Calculated properties

tetragonal BaMoO4 | r2SCAN+rVV10 | c33: 89.5 GPa | c44: 30.0 GPa | c66: 37.2 GPa
FeGe(OH)6 [No. 1] | r2SCAN+D4 | bulk modulus K: 88 GPa [lab value: FeGe(OH)6 (tetragonal stottite, P42/n): bulk modulus = 78.4 GPa (single crystal, 300 K, high-pressure single-crystal X-ray diffraction)]
Ba3Sr2Ti5O15 [C2/m] | r2SCAN+D3 (remark: of the electrons alone, at long wavelengths) | refractive index n: 2.42 | Δn: 0.00261 [lab value: Ba0.6Sr0.4TiO3 (alloy, Pm-3m): refractive index = 2.25 (film, at 800 nm, Mn-doped)]
Sr2Bi2O5 [No. 62], single point on the r2SCAN geometry | HISS | calculated bandgap: 3.6 eV
rock-salt LiCl [No. 225] | HSEsol (remark: of the electrons alone, at long wavelengths) | refractive index n: 1.71 | Δn: 0.000 [lab value: refractive index = 1.662 (at 589 nm, 298 K)]
CsCl-type LaAg [No. 221] | revPBE | c33: 58.3 GPa | c44: 21.0 GPa | c66: 21.0 GPa [lab value: C44 = 20.9 GPa (270 K, elastic constant measurement)]
chalcopyrite AgInSe2 | HSE06 | ΔH_f: -0.6 eV per atom [lab value: formation enthalpy = -241.8 kJ/mol]
AlB2-type TiB2 [No. 191] | PBE | shear modulus (isotropic average): 256 GPa | E_iso: 574 GPa | isotropic Poisson's ratio: 0.123 | c11: 648 GPa | c12: 68.9 GPa | c13: 105 GPa [lab value: shear modulus = 238 GPa (typical polycrystalline ceramic, density 4.48 g/cm3), Young's modulus = 530 GPa (ceramic, 298 K, approximate, sonic velocity), Poisson's ratio = 0.11 (AlB2 type), C11 = 690 GPa (hexagonal, single crystal, 298 K), C12 = 48 GPa (single crystal, dynamic resonance), C13 = 95.25 GPa (single crystal, 300 K)]